DFT results

compound; symmetry; theory; mean atomic volume [Å³ per atom]; lab value
PtZnGe; P4_2/mmc, tetragonal; DFT-PBEsol; 17.1; -
Na9Sn4; P63/mmc; DFT-r2SCAN; 27.9; Na9Sn4 (Cmcm): volume 28.99 Å³/atom (diffraction)